Computed values

DFT (PBE) predicts that ordered Ta0.5Nb0.5Co3 [No. 123] (+1.6% uniaxial strain along [001]) has a volume of 12.0 Å³/atom. PET-OMat-S (machine-learned potential) gives K2TaNbO6 [No. 160] (-2.25% biaxial strain in the (0001) plane) a volume of 12.9 Å³/atom. DFT (PBEsol) predicts that ScGaAl2N4 [Pm] has a volume of 11.6 Å³/atom. DFT (PBE) gives ordered Zr0.5Ti0.5O2 [No. 164] a volume of 27.9 Å³/atom. MACE-MPA-0+D3(BJ) (machine-learned potential) predicts that lithium zinc thiophosphate [No. 82] (at 0.5 GPa) has a volume of 20.0 Å³/atom. As measured, LiZnPS4 (I-4) at ambient pressure has a volume of 20.96 Å³/atom (diffraction). vdW-DF-cx gives In2GaAlO6 [Cm] a volume of 11.8 Å³/atom. WC predicts that ordered ZnS0.5Se0.5 [No. 166] has a volume of 17.4 Å³/atom. SevenNet-l3i5 (machine-learned potential) gives zinc metasilicate [No. 8] a volume of 10.8 Å³/atom. In experiments on ZnSiO3 (C2/c), the volume is 11.05 Å³/atom (diffraction). DFT (PBE) gives Ga3P2As [No. 44] (+2.4% uniaxial strain along [001]) a volume of 22.0 Å³/atom. MACE-MPA-0 (machine-learned potential) predicts that SnSi3Ge4 [I-42m] has a volume of 23.2 Å³/atom. rigid-ion Morse (force field) predicts that Al2O3 [R3m] (-0.75% uniaxial strain along [11-20]) has a volume of 8.8 Å³/atom. Experimentally, unstrained Al2O3 (R-3c) has a volume of 8.47 Å³/atom (diffraction). MEAM (force field) predicts that 21R-carborundum [No. 160] (-1% uniaxial strain along [0001]) has a volume of 10.3 Å³/atom. In experiments on unstrained SiC (P3m1), the volume is 10.34 Å³/atom (diffraction).